Simulation summary

orthorhombic WMo in No. 74, neutral point defect Vac_W, 36-atom cell, W-rich / MACE-MPA-0 (machine-learned potential) / defect formation energy: 3.11 eV
tetragonal LiBeAs in No. 129 / DFT (LDA) / volume: 13.8 Å³ per atom [experiment: volume = 14.57 Å³/atom (diffraction)]
rutile GeO2 in P42/mnm, (001) surface, 7.2 Å film / DFT-HSE06 / electron affinity: 6.05 eV
trigonal Au₂Ge₂Te₅ in No. 164 / DFT-PBE / lattice constant a: 4.217 Å / lattice constant c: 15.29 Å / density: 8.304 g/cm³ / mean distance to the nearest neighbour: 2.921 Å / shortest distance between two atoms: 2.870 Å
rutile TiO₂ / DFT-PBEsol / lattice constant a: 4.594 Å / lattice constant c: 2.943 Å / density: 4.271 g/cm³ / mean distance to the nearest neighbour: 1.944 Å / shortest distance between two atoms: 1.944 Å [experiment: a = 4.594, c = 2.959 Å (rutile), density = 4.17 g/cm³ (rutile)]
orthorhombic SnSi₃ in No. 63, neutral point defect Fᵢ, 32-atom cell, Si-rich / PET-MAD-S 1.6 (machine-learned potential) / defect formation energy: -2.28 eV
NbWTeS3, sheet / PET-OMAD-S (machine-learned potential) / energy of formation: -0.83 eV per atom
trigonal Cd₂SSe in No. 156, neutral point defect Vac_Cd (next to 3 S and 1 Se), 36-atom cell, from the pure elements / DFT-PBEsol / defect formation energy: 3.62 eV
(112̄0)-oriented trigonal CdZnSSe surface in No. 156, 4.1 Å film / HSE06@PBE / ionization potential: 6.83 eV
tetragonal Sr₂TiNbO₆ in No. 123, neutral point defect Cᵢ, 30-atom cell, from the pure elements / DFT-PBEsol / defect formation energy: 4.34 eV
(0001)-oriented rhombohedral Ga₁₃C₂ surface in No. 166, 11.9 Å film / PBE+D3(BJ) (remark: doubtful) / work function: 3.73 eV
cuprostibite (Cu₂Sb), (001) facet, 18.5 Å film / DFT-PBE / surface energy: 0.45 J/m²
monoclinic Li₂CoTiO₄ in No. 12 / rigid-ion Morse (force field) / shear modulus (Hill average): 44.08 GPa / Young's modulus (Hill average): 117.9 GPa / Poisson's ratio (Hill average): 0.337 / longitudinal speed of sound in a polycrystal: 6.601 km/s / transverse speed of sound in a polycrystal: 3.272 km/s / elastic Debye temperature: 519.8 K
monoclinic Li₃Ga₂AlO₆ in No. 12 / DFT (LDA) / bulk modulus: 150 GPa
(001)-oriented anti-rutile Ti₂N surface, 6.0 Å film / DFT (LDA) / work function: 3.39 eV
trigonal Al₃PAsSb in No. 156, point defect S_P, 1 in 4 / DFT (LDA) (remark: doubtful) / net spin moment of the cell: 0.421 μB / largest spin moment on one atom: 0.013 μB
tetragonal VHf₂NbO₈ in No. 82 / AM05 / largest spin moment on one atom: 1.765 μB
(112̄0)-oriented trigonal Hg₂SSe surface in No. 156, 6.4 Å film / RPBE / electron affinity: 4.22 eV
orthorhombic ZrTiH₂ in No. 47, neutral point defect Vac_H, 32-atom cell, from the pure elements / SevenNet-l3i5 (machine-learned potential) / defect formation energy: 1.10 eV
orthorhombic Li₃Ag₃Sn₂ in No. 47, point defect Cd_Li (next to 6 Ag, 2 Li and 4 Sn), 1 in 12 / DFT-PBEsol / lattice constant a: 4.150 Å / lattice constant b: 4.246 Å / lattice constant c: 8.025 Å / mean distance from the doped site to its 12 nearest neighbours: 2.964 Å / change in volume per atom: 1.201 %
GaPO4 in C2221, (110) surface, 9.7 Å film / HSE06@PBE / calculated band gap: 5.97 eV [experiment: bulk GaPO4 (P3121): band gap = 7.1 eV]
Ag2NbAsO6 in R32 / DFT-PBEsol (remark: doubtful: the cell and its end members may not have kept one structure) / energy of mixing from AgAsO3 and AgNbO3 in the R-3c structure: 28.39 meV/atom
rhombohedral GeBi₂Se₄ in No. 160, 2D sheet, 2 layers / DFT-HSE06 / calculated band gap: 0.00 eV
rhombohedral In₂GaAlP₄ in No. 160, neutral point defect Ga_In (site 2 of 2), 32-atom cell / mBJ / calculated widest gap near the Fermi level: 1.776 eV / calculated gap between filled and empty levels: 1.776 eV [experiment: undoped Al0.25Ga0.25In0.5P (alloy, F-43m): band gap = 2.25 eV (disordered alloy, at direct-indirect crossover composition)]
B2 SiRu, point defect Hf_Si, 1 in 16 / MS2 / density of states within about 0.4 eV of the Fermi level: 0.149 states/eV per atom
AlN in P-6m2 / rVV10 / lattice constant a: 3.147 Å / lattice constant c: 5.998 Å / density: 2.647 g/cm³ / mean distance to the nearest neighbour: 1.817 Å / mean spacing of the layers: 2.999 Å [experiment: AlN (hexagonal, P63mc): density = 3.26 g/cm³ (theoretical)]
orthorhombic AlBAs₂ in No. 24 / DFT (LDA) / calculated widest gap near the Fermi level: 0.793 eV / calculated gap between filled and empty levels: 0.793 eV
HfWO₄, slab cut parallel to the (010) plane, about 10 Å thick ({110} on the underlying tetragonal axes), with Se for the outermost O / DFT-PBEsol / density of states within about 0.2 eV of the Fermi level: 0.636 states/eV per atom
monoclinic NbTa₃Se₈ in No. 12 / PET-OMat-S (machine-learned potential) / volume: 22.8 Å³ per atom
trigonal ScAlN₂ in No. 156, neutral point defect Sc_Al, 36-atom cell, from the pure elements / WC (remark: doubtful: it includes the strain energy of another functional's geometry) / defect formation energy: -1.04 eV
KLaTi2O6 in Amm2, neutral K vacancy, 40-atom cell, from the pure elements / MACE-MPA-0+D3(BJ) (machine-learned potential) / defect formation energy: 3.87 eV
(110)-oriented cubic CoCu₃ surface in No. 225, 8.1 Å film / DFT-PBE / mean distance to the nearest neighbour: 2.466 Å / distance between the film's outermost nuclei: 6.369 Å / shortest distance between two atoms: 2.456 Å